First-principles data

According to AM05, the (101) surface of MoSi2-type Ti2Pd [I4/mmm] (11.8 Å film) has a computed band gap of 0.0 eV. According to r2SCAN, a rhombohedral La-Y-Al compound LaY4Al2(10-11) slab [R-3m, No. 166] (13.5 Å thin film) has a computed band gap of 0.0 eV. At the HSE06 level, an orthorhombic Au-Bi compound AuBi(010) slab [Fddd, No. 70] (9.1 Å thin film) shows a computed band gap of 0.0 eV. According to HSE06, a hexagonal Sc-Pt-Ni-Ga compound ScPtNiGa(11-20) slab [P-6m2, No. 187] (8.3 Å thin film) has a computed band gap of 0.0 eV. According to MS-PBEl, orthorhombic BaHSeBr [Cmc2_1, No. 36] has a computed band gap of 3.6 eV. According to optB88-vdW, a tetragonal W-Ru-Ga compound WRu2Ga(110) slab [P4/mmm, No. 123] (4.2 Å thin film) has a computed band gap of 0.0 eV. At the HSE12s level, a (11-20)-oriented surface of rhombohedral Ti2SnN (titanium tin nitride) [R3m, No. 160] (9.2 Å thin film) shows a computed band gap of 0.0 eV. At the evGW0@PBEsol level, layered hexagonal MgMoN2 shows a computed band gap of 1.4 eV. According to EV93, monoclinic GeSSe [P2_1/c, No. 14] has a computed band gap of 1.8 eV. According to PBEsol, the (110) surface of Ca5PdAu4 [P4/mmm] (5.0 Å film) has a computed band gap of 0.0 eV. According to PBEsol, a rhombohedral Ba-Rh-Zn compound BaRh2Zn(11-20) slab [R-3m, No. 166] (4.4 Å thin film) has a computed band gap of 0.0 eV. According to HISS, a (100)-oriented surface of tetragonal InAl4N5 (indium aluminum nitride) [I-4, No. 82] (7.1 Å thin film) has a computed band gap of 2.3 eV. In the lab, Al0.8In0.2N (alloy, P63mc) shows a band gap of 4.44 eV (film, in the basal plane, 300 K, spectroscopic ellipsometry).